Calculated properties

We ran MACE-MPA-0 (machine-learned potential) on ZnSnMg2O4 in P4/mmm and found that its G_Hill is 38.39 GPa, its VRH-averaged elastic modulus E is 105.4 GPa and its highest phonon frequency at q = 0 for the cell used in the calculation is 324.2 cm⁻¹. When ordered ZnTe0.75Se0.25 in Amm2 is calculated with PET-OMAD-S (machine-learned potential), the G_Hill is 23.41 GPa, the VRH-averaged elastic modulus E is 60.97 GPa, the highest phonon frequency at q = 0 for the cell used in the calculation is 198.5 cm⁻¹, the Poisson's ratio νH in the Hill approximation is 0.302, the longitudinal sound speed in the polycrystalline material is 3.823 km/s and the polycrystalline transverse sound velocity is 2.036 km/s. We ran SevenNet-l3i5+D3(BJ) (machine-learned potential) on GeSnSiN4 in Pm and found that its G_Hill is 51.76 GPa, its VRH-averaged elastic modulus E is 140.4 GPa, its highest phonon frequency at q = 0 for the cell used in the calculation is 956.3 cm⁻¹ and its mixing enthalpy with respect to Pm GeSi2N4 and Pm GeSn2N4 is 38.77 meV atom⁻¹. We ran PET-OMat-S+D3(BJ) (machine-learned potential) on WMoS2Te2 in Cm and found that its G_Hill is 27.61 GPa, its VRH-averaged elastic modulus E is 69.67 GPa and its Poisson's ratio νH in the Hill approximation is 0.262. When SnMg2Br6 in C2/m is calculated with PET-OMat-S+D3(BJ) (machine-learned potential), the G_Hill is 9.39 GPa, the VRH-averaged elastic modulus E is 23.77 GPa and the Poisson's ratio νH in the Hill approximation is 0.266. When Al3In3AuCuCo2 in Pm is calculated with PET-OMat-S (machine-learned potential), the G_Hill is 41.20 GPa, the VRH-averaged elastic modulus E is 108.1 GPa, the highest phonon frequency at q = 0 for the cell used in the calculation is 345.1 cm⁻¹ and the mixing enthalpy with respect to Pm Co2Au2In3Al3 and Pm Co2Cu2In3Al3 is 21.14 meV atom⁻¹. When SnGeSeTe in R3m is calculated with PBEsol, the G_Hill is 29.77 GPa, the VRH-averaged elastic modulus E is 73.06 GPa, the elastic stiffness constant C11 is 96.16 GPa, the elastic stiffness constant C12 is 22.28 GPa and the elastic stiffness constant C13 is 29.66 GPa. When Pd6Si2Ge in P-6 is calculated with PET-OMAD-S (machine-learned potential), the G_Hill is 56.70 GPa, the VRH-averaged elastic modulus E is 154.0 GPa, the highest phonon frequency at q = 0 for the cell used in the calculation is 373.1 cm⁻¹, the mixing enthalpy with respect to P-62m Pd2Ge and P-62m Pd2Si is -11.85 meV atom⁻¹, the Poisson's ratio νH in the Hill approximation is 0.358 and the longitudinal sound speed in the polycrystalline material is 5.062 km/s. We ran MACE-MPA-0 (machine-learned potential) on ZnCdMg2S4 in Pm and found that its G_Hill is 20.01 GPa, its VRH-averaged elastic modulus E is 53.71 GPa, its highest phonon frequency at q = 0 for the cell used in the calculation is 328.7 cm⁻¹, its Poisson's ratio νH in the Hill approximation is 0.342, its longitudinal sound speed in the polycrystalline material is 5.116 km/s and its polycrystalline transverse sound velocity is 2.509 km/s. We ran PBE on CuSrBaO3 in C2/m (remark: doubtful) and found that its G_Hill is 44.40 GPa, its VRH-averaged elastic modulus E is 113.9 GPa, its Poisson's ratio νH in the Hill approximation is 0.282, its longitudinal sound speed in the polycrystalline material is 5.066 km/s, its polycrystalline transverse sound velocity is 2.790 km/s and its θD from the mean sound velocity is 364.9 K. When ordered Si0.5Sn0.25Ge0.25 in P31m is calculated with GFN1-xTB (tight binding), the G_Hill is 31.98 GPa, the VRH-averaged elastic modulus E is 84.28 GPa, the elastic stiffness constant C11 is 125.7 GPa, the elastic stiffness constant C12 is 57.05 GPa, the elastic stiffness constant C13 is 47.24 GPa and the elastic stiffness constant C33 is 139.9 GPa. In the lab, GaSb (F-43m) shows a shear modulus of 34.2 GPa (isotropic average of measured elastic constants), a Young's modulus of 85 GPa (polycrystal, 298 K), a C11 of 88.42 GPa (zincblende, 298 K), a C12 of 40.3 GPa (at 298 K, from ultrasonic wave velocities), a C44 of 43.3 GPa (single crystal, 298 K, adiabatic) and a Poisson's ratio of 0.3 (sphalerite). We ran PBE+D3(BJ) on zinc-blende gallium antimonide (remark: doubtful) and found that its G_Hill is 8.05 GPa, its VRH-averaged elastic modulus E is 22.89 GPa, its elastic stiffness constant C11 is 70.60 GPa, its elastic stiffness constant C12 is 38.51 GPa, its elastic stiffness constant C44 is 4.87 GPa and its Poisson's ratio νH in the Hill approximation is 0.422. When Rb3CsCl2Br2 in I4/mmm is calculated with PBE+D3, the G_Hill is 6.19 GPa, the VRH-averaged elastic modulus E is 15.77 GPa, the highest phonon frequency at q = 0 for the cell used in the calculation is 108.5 cm⁻¹, the mixing enthalpy with respect to P4/mmm Cs2ClBr and P4/mmm Rb2ClBr is 3.620 meV atom⁻¹, the Poisson's ratio νH in the Hill approximation is 0.275 and the longitudinal sound speed in the polycrystalline material is 2.584 km/s. We ran PBEsol on TiAu2MgGe2 in R3m and found that its G_Hill is 37.36 GPa, its VRH-averaged elastic modulus E is 100.5 GPa, its elastic stiffness constant C11 is 169.1 GPa, its elastic stiffness constant C12 is 86.91 GPa and its elastic stiffness constant C13 is 70.30 GPa. When Nb3Ti2HfC3N3 in Cm is calculated with MACE-MPA-0 (machine-learned potential), the G_Hill is 150.6 GPa, the VRH-averaged elastic modulus E is 380.4 GPa and the highest phonon frequency at q = 0 for the cell used in the calculation is 654.7 cm⁻¹. When ordered Hf0.25Zr0.75N in Pm-3m is calculated with SevenNet-l3i5 (machine-learned potential), the G_Hill is 121.5 GPa, the VRH-averaged elastic modulus E is 313.4 GPa, the highest phonon frequency at q = 0 for the cell used in the calculation is 500.6 cm⁻¹, the mixing enthalpy with respect to Fm-3m ZrN and Fm-3m HfN is 1.098 meV atom⁻¹, the Poisson's ratio νH in the Hill approximation is 0.290 and the longitudinal sound speed in the polycrystalline material is 6.867 km/s. We ran PET-OMat-S (machine-learned potential) on In5Al3Te8 in C2 and found that its G_Hill is 12.52 GPa, its VRH-averaged elastic modulus E is 30.99 GPa, its highest phonon frequency at q = 0 for the cell used in the calculation is 297.3 cm⁻¹, its Poisson's ratio νH in the Hill approximation is 0.237, its longitudinal sound speed in the polycrystalline material is 2.601 km/s and its polycrystalline transverse sound velocity is 1.526 km/s. We ran SevenNet-l3i5 (machine-learned potential) on W3Si4Ge2 in Fmm2 and found that its G_Hill is 95.86 GPa, its VRH-averaged elastic modulus E is 251.2 GPa, its highest phonon frequency at q = 0 for the cell used in the calculation is 444.7 cm⁻¹, its mixing enthalpy with respect to I4/mmm WSi2 and I4/mmm WGe2 is 13.17 meV atom⁻¹, its Poisson's ratio νH in the Hill approximation is 0.310 and its longitudinal sound speed in the polycrystalline material is 5.773 km/s. When LaCo4Ni in Cmmm is calculated with MACE-MPA-0 (machine-learned potential), the G_Hill is 45.39 GPa, the VRH-averaged elastic modulus E is 121.6 GPa, the highest phonon frequency at q = 0 for the cell used in the calculation is 253.5 cm⁻¹, the Poisson's ratio νH in the Hill approximation is 0.340, the longitudinal sound speed in the polycrystalline material is 4.766 km/s and the polycrystalline transverse sound velocity is 2.349 km/s. We ran PET-OMat-S (machine-learned potential) on MoTiN in I4_1md and found that its G_Hill is 75.24 GPa, its VRH-averaged elastic modulus E is 200.9 GPa, its elastic stiffness constant C11 is 386.7 GPa, its elastic stiffness constant C12 is 160.8 GPa, its elastic stiffness constant C13 is 141.2 GPa and its elastic stiffness constant C33 is 235.2 GPa. We ran GFN1-xTB (tight binding) on Ga6P2NAs3 in P31m and found that its G_Hill is 35.11 GPa, its VRH-averaged elastic modulus E is 89.31 GPa and its highest phonon frequency at q = 0 for the cell used in the calculation is 361.0 cm⁻¹. When Al3GaSb2As2 in Cmm2 is calculated with PET-OMAD-S (machine-learned potential), the G_Hill is 32.34 GPa, the VRH-averaged elastic modulus E is 81.47 GPa, the highest phonon frequency at q = 0 for the cell used in the calculation is 348.9 cm⁻¹ and the mixing enthalpy with respect to P-43m Al3GaSb4 and P-43m Al3GaAs4 is 24.98 meV atom⁻¹. We ran r2SCAN on BiFe2V2Sb in P-4m2 and found that its G_Hill is 49.65 GPa, its VRH-averaged elastic modulus E is 135.3 GPa, its mixing enthalpy with respect to F-43m VFeSb and F-43m VFeBi is 4.761 meV atom⁻¹, its Poisson's ratio νH in the Hill approximation is 0.362, its longitudinal sound speed in the polycrystalline material is 5.009 km/s and its polycrystalline transverse sound velocity is 2.327 km/s. We ran MACE-MPA-0 (machine-learned potential) on NbTa2TiC4 in Cmmm and found that its G_Hill is 212.0 GPa, its VRH-averaged elastic modulus E is 525.7 GPa and its Poisson's ratio νH in the Hill approximation is 0.240. When Ga2AlPAs2 in P3m1 is calculated with PET-OMAD-S (machine-learned potential), the G_Hill is 37.82 GPa, the VRH-averaged elastic modulus E is 95.97 GPa, the elastic stiffness constant C11 is 127.9 GPa, the elastic stiffness constant C12 is 44.36 GPa, the elastic stiffness constant C13 is 35.71 GPa and the elastic stiffness constant C33 is 135.5 GPa. We ran MACE-MPA-0+D3(BJ) (machine-learned potential) on Hf4Cu2LiNaSe10 in Amm2 and found that its G_Hill is 20.69 GPa, its VRH-averaged elastic modulus E is 53.64 GPa, its highest phonon frequency at q = 0 for the cell used in the calculation is 220.9 cm⁻¹, its Poisson's ratio νH in the Hill approximation is 0.296, its longitudinal sound speed in the polycrystalline material is 3.171 km/s and its polycrystalline transverse sound velocity is 1.707 km/s. We ran GFN1-xTB (tight binding) on ordered Si0.5Sn0.125Ge0.375 in P-43m and found that its G_Hill is 34.08 GPa, its VRH-averaged elastic modulus E is 89.02 GPa, its mixing enthalpy with respect to F-43m SiSn and F-43m SiGe is -83.08 meV atom⁻¹, its Poisson's ratio νH in the Hill approximation is 0.306, its HV (empirical estimate) is 5.146 GPa and its longitudinal sound speed in the polycrystalline material is 5.601 km/s. When Si2CSn in I-42d is calculated with MACE-MPA-0 (machine-learned potential), the G_Hill is 17.78 GPa, the VRH-averaged elastic modulus E is 49.96 GPa, the elastic stiffness constant C11 is 104.8 GPa, the elastic stiffness constant C12 is 87.37 GPa, the elastic stiffness constant C13 is 79.91 GPa and the elastic stiffness constant C33 is 91.66 GPa. We ran GFN1-xTB (tight binding) on InGa5P6 in P3m1 and found that its G_Hill is 36.86 GPa, its VRH-averaged elastic modulus E is 94.34 GPa, its elastic stiffness constant C11 is 123.1 GPa, its elastic stiffness constant C12 is 49.17 GPa, its elastic stiffness constant C13 is 36.50 GPa and its elastic stiffness constant C33 is 152.0 GPa. We ran PET-OMat-S+D3(BJ) (machine-learned potential) on MoW2S3Se3 in Cm and found that its G_Hill is 36.17 GPa, its VRH-averaged elastic modulus E is 89.25 GPa and its Poisson's ratio νH in the Hill approximation is 0.234. When ordered In0.8Ga0.2As in R3m is calculated with SevenNet-l3i5 (machine-learned potential), the G_Hill is 22.26 GPa, the VRH-averaged elastic modulus E is 58.08 GPa, the elastic stiffness constant C11 is 81.04 GPa, the elastic stiffness constant C12 is 34.54 GPa, the elastic stiffness constant C13 is 31.88 GPa and the elastic stiffness constant C33 is 87.48 GPa. When ordered InSb0.5As0.5 in P-4m2 is calculated with PET-OMat-S (machine-learned potential), the G_Hill is 21.11 GPa, the VRH-averaged elastic modulus E is 54.56 GPa, the mixing enthalpy with respect to F-43m InSb and F-43m InAs is 16.23 meV atom⁻¹, the Poisson's ratio νH in the Hill approximation is 0.292, the longitudinal sound speed in the polycrystalline material is 3.664 km/s and the polycrystalline transverse sound velocity is 1.985 km/s.